{"compound": "Li3AlMo2O6", "space_group": "C2/m, #12", "method": "r2SCAN+U", "theoretical minimum direct band gap [eV]": 4.36}
{"compound": "Ni2Mn3O8", "space_group": "P-1, #2", "method": "PBE", "theoretical minimum direct band gap [eV]": 0.58}
{"compound": "CrF3", "space_group": "Imma", "method": "HSE06", "theoretical minimum direct band gap [eV]": 5.13, "mass density [g cm⁻³]": 3.51, "observed": "CrF3 (R-3c): density 3.8 g/cm³ (288 to 298 K)"}
{"compound": "Zr3Rh2IrBi3", "space_group": "Imm2, #44", "method": "HSE06", "theoretical minimum direct band gap [eV]": 1.51}
{"compound": "IrPSe", "space_group": "P213", "method": "HSE06", "theoretical minimum direct band gap [eV]": 2.73}
{"compound": "TlPaF6", "space_group": "P42/m", "method": "HSE06", "theoretical minimum direct band gap [eV]": 4.42}
{"compound": "Na2PbO3", "space_group": "Immm, #71", "method": "HSE06", "theoretical minimum direct band gap [eV]": 1.56}
{"compound": "Cs2HgMnCl6", "space_group": "Fm-3m, #225", "method": "r2SCAN", "theoretical minimum direct band gap [eV]": 0.63}
{"compound": "Mn2SiSe4 olivine", "method": "HSE06", "theoretical minimum direct band gap [eV]": 1.87}
{"compound": "AgMoF8", "space_group": "P63, #173", "method": "r2SCAN+U", "theoretical minimum direct band gap [eV]": 0.89}
{"compound": "SrLa2Cu2O6", "space_group": "I4/mmm, #139", "method": "r2SCAN", "theoretical minimum direct band gap [eV]": 1.06}
{"compound": "Cs2LiRhCl6", "space_group": "P-3m1, #164", "method": "HSE06", "theoretical minimum direct band gap [eV]": 3.46}
{"compound": "Pt2SeBr2", "space_group": "Immm", "method": "HSE06", "theoretical minimum direct band gap [eV]": 1.98}
{"compound": "HgHfO3", "space_group": "R-3c, #167", "method": "HSE06", "theoretical minimum direct band gap [eV]": 2.84}
{"compound": "BaPb2Cl6", "space_group": "P-31m, #162", "method": "HSEsol", "theoretical minimum direct band gap [eV]": 4.43, "theoretical band gap in the presence of spin-orbit coupling [eV]": 3.83, "mass density [g cm⁻³]": 4.15, "energy relative to the most stable decomposition products [meV/atom]": 62}
{"compound": "cubic Cs2AgFeCl6", "method": "HSE06", "theoretical minimum direct band gap [eV]": 2.38, "mass density [g cm⁻³]": 3.82}
{"compound": "InIr3S5", "space_group": "Pmn21", "method": "HSE06", "theoretical minimum direct band gap [eV]": 0.75}
{"compound": "NbSe2Cl2", "space_group": "P-1, #2", "method": "HSE06", "theoretical minimum direct band gap [eV]": 1.92}
{"compound": "Li4BiSe2I3", "space_group": "P3m1, #156", "method": "HSE06", "theoretical minimum direct band gap [eV]": 1.80}
{"compound": "Cs2KAu3Sb2", "space_group": "R-3m, #166", "method": "r2SCAN+rVV10", "theoretical minimum direct band gap [eV]": 1.62}
{"compound": "BrCl", "space_group": "Cmcm, #63", "method": "HSE06", "theoretical minimum direct band gap [eV]": 3.08}
{"compound": "Sr2CuO3", "space_group": "Pmmm, #47", "method": "r2SCAN", "theoretical minimum direct band gap [eV]": 1.22, "observed": "Sr2CuO3 (single-chain cuprate, Immm): band gap 1.5 eV"}
{"compound": "Ag2CO3", "space_group": "P21/m", "method": "PBE+D3", "theoretical minimum direct band gap [eV]": 1.18}
{"compound": "Cs2SnI2Cl2", "space_group": "Pbam", "method": "HSEsol", "theoretical minimum direct band gap [eV]": 3.41, "theoretical band gap in the presence of spin-orbit coupling [eV]": 3.00, "mass density [g cm⁻³]": 3.99, "energy relative to the most stable decomposition products [meV/atom]": 13, "observed": "Cs2SnI2Cl2 (I4/mmm): band gap 2.62 eV, optical gap 2.62 eV"}
{"compound": "MgTe2O5", "space_group": "P42/nbc, #133", "method": "HSEsol", "theoretical minimum direct band gap [eV]": 4.66, "theoretical band gap in the presence of spin-orbit coupling [eV]": 4.60, "mass density [g cm⁻³]": 5.18, "energy relative to the most stable decomposition products [meV/atom]": 10}
{"compound": "Mg2ZrBr6", "space_group": "P3m1", "method": "HSE06", "theoretical minimum direct band gap [eV]": 1.78}
{"compound": "NaSr4N2I3", "space_group": "P-6m2, #187", "method": "HSE06", "theoretical minimum direct band gap [eV]": 2.90}
{"compound": "FeOCl·H2O", "space_group": "P21, #4", "method": "r2SCAN+rVV10", "theoretical minimum direct band gap [eV]": 2.45}
{"compound": "CuScS2", "space_group": "R-3m", "method": "HSE06", "theoretical minimum direct band gap [eV]": 2.40, "observed": "CuScS2 (P3m1): smallest direct gap 2.3 eV (optical absorption)"}
{"compound": "LaCoO3", "space_group": "Pm, #6", "method": "HSE06", "theoretical minimum direct band gap [eV]": 2.48, "mass density [g cm⁻³]": 5.92, "observed": "LaCoO3 (perovskite, R-3c): band gap 0.5 eV (low-spin state, t2g to eg gap), density 7.3 g/cm³ (from unit-cell volume)"}
{"compound": "CaMg(CO3)2", "space_group": "R-3c", "method": "r2SCAN", "theoretical minimum direct band gap [eV]": 6.32}
{"compound": "Rb2TlLuF6", "space_group": "P21/c", "method": "HSE06", "theoretical minimum direct band gap [eV]": 6.42, "mass density [g cm⁻³]": 5.24, "energy relative to the most stable decomposition products [meV/atom]": 3}